When As1 Ba1 Cl1 (Pnma) is calculated with PBE, the volume is 30 Å³/atom.
We ran r²SCAN on LiCa2AlGe2 (P3m1) and found that its volume is 21 Å³/atom.
When Ca1 F2 (Fm-3m) is calculated with r2SCAN+rVV10, the volume is 13 Å³/atom. In the lab, it shows a volume of 13.59 Å³/atom (diffraction).
When B1 Ba3 Ga1 O6 (P2_1) (spin polarization neglected) is calculated with r2SCAN+U, the volume is 16 Å³/atom.
We ran r2SCANh on Al1 Be1 Li2 Na1 S4 (P2_1) (spin polarization neglected) and found that its volume is 19 Å³/atom.
When Mg1 Pt2 U1 (Fm-3m) is calculated with r²SCAN, the volume is 19 Å³/atom.
We ran r2SCAN+rVV10 on H (P6_3/mmc) and found that its volume is 13 Å³/atom.
When Nb1 O4 Rh1 (Cmmm) is calculated with r²SCAN, the volume is 11 Å³/atom.
We ran r²SCAN on N2 P1 Rb1 (Fd-3m) and found that its volume is 13 Å³/atom.
When Ba1 Cr1 Se3 (P6_3/mmc) is calculated with PBE, the volume is 25 Å³/atom.
We ran r²SCAN on Co2 Fe2 Mn1 Y1 (Imm2) and found that its volume is 14 Å³/atom.
We ran r2SCAN+D4 on Au1 Br1 (Cmme) and found that its volume is 28 Å³/atom. Measurements on Au1 Br1 (I41/amd) find a volume of 27.85 Å³/atom (diffraction).
When LiNi2CuB2 (P62) is calculated with r²SCAN, the volume is 10 Å³/atom.
We ran r2SCAN+rVV10 on BaGa2Te4 (I-4) and found that its volume is 36 Å³/atom.
When B5 Mn1 W4 (Cmcm) is calculated with r²SCAN, the volume is 10 Å³/atom.
When Bi4 Nd3 Pd3 (I-43d) is calculated with r²SCAN, the volume is 26 Å³/atom.
We ran r²SCAN on I4 Tl1 Y1 (P2/c) and found that its volume is 47 Å³/atom.
When Ag1 Bi1 Br6 Cs2 (P4/mmm) is calculated with HSEsol, the volume is 36 Å³/atom.
When Na4P2S6 (C2/m) is calculated with r2SCANh, the volume is 23 Å³/atom.
When P1 Re3 S3 (P-1) is calculated with r²SCAN, the volume is 19 Å³/atom.
We ran r²SCAN on Fe6 Ta1 V1 (P4/mmm) and found that its volume is 13 Å³/atom.
We ran r2SCAN+rVV10 on Cl3 I1 (P-1) and found that its volume is 30 Å³/atom. Experiment gives Cl3 I1 (P-1) a volume of 29.24 Å³/atom (123 K, diffraction).
We ran r²SCAN on Rh1 Ti2 (I4/mmm) and found that its volume is 15 Å³/atom.
When Mn7 Sb8 (P-3m1) is calculated with r2SCAN+rVV10, the volume is 22 Å³/atom.